Simulation summary

Q: What does MACE-MPA-0 (machine-learned potential) give for Rb3SbTe4 (I-43m) (remark: without LO-TO splitting)?
A: The highest zone-center phonon frequency is 179 cm-1.

Task: estimate the HSE06@PBE result for Ga₂AlPAs₂ (Imm2, no. 44) (-1% biaxial strain in the (010) plane).
Answer: calculated smallest direct gap 1.982 eV

Q: What does HSE06+D3(BJ) give for CS₁₄ (R-3m, no. 166) (at 3 GPa)?
A: The calculated smallest direct gap is 3.236 eV.

Q: What does vdW-DF2 give for GaAs₃Sb₄Se₄Te₈ (Pm, no. 6)?
A: The volume is 33 Å³/atom.

Q: What does DFT-r2SCAN give for Cs₂AlGaC₄O₁₂ (P-1, no. 2) (+1% uniaxial strain along [100])?
A: The lattice constant a is 4.801 Å, the lattice constant b is 7.356 Å, the lattice constant c is 8.231 Å, the density is 3.714 g/cm³, the mean distance to the nearest neighbour is 1.524 Å and the shortest distance from Cs to its first shell of neighbours is 2.995 Å.

Task: estimate the DFT-PBEsol result for HfZr₃Ti₄Ge₄ (Amm2, no. 38) (-3.6% biaxial strain in the (010) plane).
Answer: volume 17 Å³/atom

Task: estimate the BLYP result for Cu₇Au (P-6m2, no. 187).
Answer: density of states within about 0.2 eV of the Fermi level 0.324 states/eV per atom

Q: What does DFT-HSE06 give for HfPd (P4/nmm, no. 129) (-3% biaxial strain in the (110) plane)?
A: The calculated band gap is 0.0 eV.

Q: What does GAM give for HfV₃Pb₂C₂ (P3m1, no. 156) (remark: doubtful: it includes the strain energy of another functional's geometry)?
A: The formation energy is 0.1 eV/atom.

Q: What does BLYP give for Cu₆Ga₂BiSb (P-6m2, no. 187) (remark: doubtful: it includes the strain energy of another functional's geometry)?
A: The formation energy is 0.3 eV/atom.

Experimentally, C4H21NO6 (P21/m) at ambient pressure has a volume of 8.44 Å³/atom (190 K, diffraction).
Task: estimate the r2SCAN+D4 result for C₄H₂₁NO₆ (P2₁/m, no. 11) (at 2 GPa).
Answer: volume 7 Å³/atom

Q: What does GFN1-xTB (tight binding) give for MoCoNi₂Si₅ (Imm2, no. 44) (+2% biaxial strain in the (100) plane)?
A: The volume is 16 Å³/atom.